{"formula": "B₄P₃As", "sg": "No. 156", "xc": "PET-OMat-S (machine-learned potential)", "volume [Å³ per atom]": 12.3}
{"formula": "intermetallic Ir₃AgCu₂", "sg": "No. 156", "case": "+1% isotropic strain within the (101̄0) plane", "xc": "TPSS", "DOS near EF (about ±0.2 eV) [states/eV per atom]": 0.834}
{"formula": "Ga₄NPSb₂", "sg": "No. 160", "xc": "DFT (r2SCAN)", "volume [Å³ per atom]": 22.1}
{"formula": "manganese silicide Mn₃Si₄", "sg": "No. 139", "case": "AFM, alternating (110) planes", "xc": "MS-B86bl", "DOS near EF (about ±0.4 eV) [states/eV per atom]": 0.607}
{"formula": "lead zinc telluride PbZnTe₂", "sg": "No. 160", "case": "+1% isotropic strain within the (0001) plane", "xc": "rVV10", "remark": "without LO-TO splitting", "maximum zone-center phonon frequency (no LO-TO splitting) [cm^-1]": 185}
{"formula": "SbNSe", "sg": "No. 14", "case": "+1% isotropic strain within the (001) plane", "xc": "r2SCAN+D3(BJ)", "remark": "doubtful", "direction-averaged hole mass mh (harmonic mean) [mₑ]": 0.311}
{"formula": "C₆N₆Se₃", "sg": "No. 4", "case": "at 2 GPa", "xc": "PBE0", "computed band gap [eV]": 1.93}
{"formula": "ZrTe (zirconium monotelluride)", "sg": "No. 187", "case": "-1.2% strain applied along the [112̄0] axis", "xc": "DFT (r2SCAN)", "volume [Å³ per atom]": 24.1, "lab value": "unstrained ZrTe (P-6m2): volume = 23.63 Å³/atom (diffraction)"}
{"formula": "nickel copper gold selenide Ni₂CuAuSe₈", "sg": "No. 12", "xc": "r2SCAN+rVV10", "volume [Å³ per atom]": 20.0}
{"formula": "ordered In₀.₆Al₀.₄P₀.₆As₀.₄", "sg": "No. 8", "xc": "WC", "electron band mass [mₑ]": 0.07}
{"formula": "CuAg₃Hg₂Si₂S₈", "sg": "No. 1", "case": "at 1 GPa", "xc": "evGW0@r2SCAN", "computed band gap [eV]": 1.39}
{"formula": "manganese ruthenium germanide MnRuGe", "sg": "No. 194", "xc": "DFT-LDA", "volume [Å³ per atom]": 12.8}
{"formula": "scandium manganese cadmium carbide Sc₂MnCdC", "sg": "No. 123", "xc": "DFT (r2SCAN)", "a-axis length [Å]": 4.606, "c-axis lattice parameter [Å]": 3.954, "ρ [g/cm³]": 5.331, "⟨dNN⟩ [Å]": 2.319}
{"formula": "intermetallic TaCrIrNi", "sg": "No. 47", "xc": "OFR2", "total magnetic moment per atom [μB per atom]": 0.32}
{"formula": "C14H14Cl2N2OCd", "sg": "P-1", "xc": "MACE-MPA-0 (machine-learned potential)", "remark": "doubtful: it includes the strain energy of another functional's geometry", "E_f [eV atom⁻¹]": -0.28}
{"formula": "Al₂SbBi", "sg": "No. 115", "xc": "DFT (PBEsol)", "Hill shear modulus [GPa]": 25.80, "Young's modulus (Voigt–Reuss–Hill average) [GPa]": 65.73, "elastic stiffness c11 [GPa]": 88.00, "elastic stiffness c12 [GPa]": 20.77, "elastic stiffness c13 [GPa]": 36.56}
{"formula": "wadsleyite (magnesium orthosilicate)", "sg": "No. 74", "case": "at 5 GPa", "xc": "DFT (PBEsol)", "volume [Å³ per atom]": 9.4, "lab value": "Mg2SiO4 (Imma) at ambient pressure: volume = 9.61 Å³/atom (diffraction)"}
{"formula": "Ca₂PdRh₃Ge₂P₂", "sg": "No. 5", "xc": "DFT-LDA", "remark": "doubtful: it includes the strain energy of another functional's geometry", "E_f [eV atom⁻¹]": -0.92}
{"formula": "OsO₂F₄", "sg": "No. 169", "case": "+0.5% isotropic strain within the (0001) plane", "xc": "rVV10", "E_strain [meV/atom]": 0.079, "⟨σ∥⟩ (tension positive) [GPa]": 0.206}
{"formula": "barium indium bismuth oxide Ba₂InBiO₆", "sg": "No. 225", "xc": "DFT-LDA", "computed band gap [eV]": 0.00}
{"formula": "CsNa2VO4", "sg": "I-42m", "xc": "DFT (PBEsol)", "Hill shear modulus [GPa]": 20.27, "Young's modulus (Voigt–Reuss–Hill average) [GPa]": 52.79, "elastic stiffness c11 [GPa]": 87.35, "elastic stiffness c12 [GPa]": 33.19, "elastic stiffness c13 [GPa]": 27.91}
{"formula": "intermetallic Ni₄Ag₃In₃", "sg": "No. 10", "xc": "rVV10", "DOS near EF (about ±0.2 eV) [states/eV per atom]": 0.562}
{"formula": "strontium lead tungsten oxide SrPbW₂O₈", "sg": "No. 82", "xc": "DFT (PBEsol)", "electron band mass [mₑ]": 1.42}
{"formula": "IrCo5Ni4", "sg": "P3m1", "case": "at 5 GPa", "xc": "DFT (PBEsol)", "volume [Å³ per atom]": 10.8}
{"formula": "Sn₂CdO₂I₂", "sg": "No. 12", "xc": "rVV10", "remark": "doubtful", "electron band mass [mₑ]": 0.39}
{"formula": "alpha-Sr2VO4", "sg": "I4/mmm", "case": "+1.5% biaxial strain in the (001) plane", "xc": "PBEsol+DMFT", "largest screened d-shell local moment in the paramagnetic phase [Bohr magnetons]": 0.726, "largest instantaneous d-shell moment m_inst [Bohr magnetons]": 1.574, "QP mass enhancement": 2.220}
{"formula": "NdSF", "sg": "P4/nmm", "xc": "DFT (PBEsol)", "onset energy of strong light absorption (abs. coeff. 10/μm) [eV]": 1.533, "optical reflectivity at a wavelength of 589 nm [%]": 22.93, "refractive index at 589 nm": 2.617, "absorption index k at 589 nm": 0.706, "refractive index at 193 nm": 2.882, "absorption index k at 193 nm": 1.730, "lab value": "refractive index = 2.04 (at 589 nm, middle principal value)"}
{"formula": "Pd2PtNi9", "sg": "P4/mmm", "xc": "DFT (PBEsol)", "volume [Å³ per atom]": 11.6}
{"formula": "Cd₂GeSe₄", "sg": "No. 42", "xc": "DFT (PBEsol)", "remark": "doubtful: it relaxed to a cell whose proportions differ from the given one's by over 8%", "energy difference ΔE with respect to the I4̄ ordered configuration [meV/atom]": 10.82}
{"formula": "C₁₂H₁₀Cl₂HgN₂O₄", "sg": "No. 2", "case": "at 2 GPa", "xc": "PET-OMat-S+D3(BJ) (machine-learned potential)", "volume [Å³ per atom]": 10.1, "lab value": "C12H10Cl2HgN2O4 (P-1) at ambient pressure: volume = 11.63 Å³/atom (298 K, diffraction)"}
{"formula": "ordered GaScSe₁.₅Te₁.₅", "sg": "No. 10", "xc": "r2SCAN+D3(BJ)", "ρ [g/cm³]": 5.317, "⟨dNN⟩ [Å]": 2.598, "a-axis length [Å]": 7.062, "lattice constant b [Å]": 3.831, "c-axis lattice parameter [Å]": 9.925, "conventional-cell β [deg]": 99.06}
{"formula": "gold silver telluride AuAg₂Te₂", "sg": "No. 12", "xc": "DFT (PBEsol)", "E_f [eV atom⁻¹]": 0.03}